{"compound": "CuAg2TeS3I", "space_group": "Cm", "method": "PBE0", "computed smallest valence-to-conduction band gap at the same k-point [eV]": 2.150}
{"compound": "vacancy-ordered double perovskite SnCs2Cl6", "space_group": "Fm-3m", "system": "-0.75% isotropic strain within the (001) plane", "method": "r2SCAN", "computed smallest valence-to-conduction band gap at the same k-point [eV]": 3.162, "experimental value": "unstrained SnCs2Cl6 (cubic vacancy-ordered double perovskite, Fm-3m): optical gap = 3.97 eV (powder, UV-visible reflectance/absorption)"}
{"compound": "BaSrTi2O6", "space_group": "P4/mmm", "method": "r2SCAN", "mass per unit volume [g/cm^3]": 5.589, "average nearest-neighbor distance [Å]": 2.130, "a [Å]": 3.956, "unit-cell edge length c [Å]": 7.909, "mean bond length between the Ti site and its 6 nearest neighbours [Å]": 1.978}
{"compound": "monoclinic Pd2PtHfGe2", "space_group": "P2/m", "method": "rev-vdW-DF2", "density of electronic states g(E) within roughly 0.4 eV on either side of the Fermi level [states/eV per atom]": 0.559}
{"compound": "trigonal PbGe5C6", "space_group": "P3m1", "method": "PET-MAD-S 1.6 (machine-learned potential)", "remark": "without LO-TO splitting", "highest phonon wavenumber at q = 0 (without LO–TO splitting) [cm-1]": 758}
{"compound": "cubic double perovskite Sr2MgTeO6", "space_group": "Fm-3m", "method": "HSE06", "computed band-gap energy [eV]": 4.49}
{"compound": "tetragonal Sn2Sr3O7", "space_group": "I4/mmm", "method": "PBEsol", "mass per unit volume [g/cm^3]": 5.961, "average nearest-neighbor distance [Å]": 2.165, "a [Å]": 4.069, "unit-cell edge length c [Å]": 20.60, "mean bond length between the Sn site and its 6 nearest neighbours [Å]": 2.039}
{"compound": "tetragonal Pd2BaP2", "space_group": "P4/mmm", "system": "at p = 2 GPa", "method": "PBE", "remark": "without LO-TO splitting", "highest phonon wavenumber at q = 0 (without LO–TO splitting) [cm-1]": 320}
{"compound": "FeI2", "system": "ultrathin sheet, under an in-plane biaxial strain of +2%", "method": "r2SCAN", "remark": "not the ground state", "work function Φ [eV]": 5.20}
{"compound": "rock-salt MgTe", "system": "initial structure: rock salt", "method": "LDA", "computed band-gap energy [eV]": 0.37, "experimental value": "MgTe (F-43m): band gap = 3.6 eV"}
{"compound": "Pb2FeTaO6", "space_group": "Pmm2", "system": "-1% biaxial strain in the (010) plane", "method": "rSCAN", "remark": "not the ground state", "magnetic moment per atom [μB per atom]": 0.48}
{"compound": "tetragonal ZnPrSbO", "space_group": "P4/nmm", "method": "LDA", "magnetic moment per atom [μB per atom]": 0.50}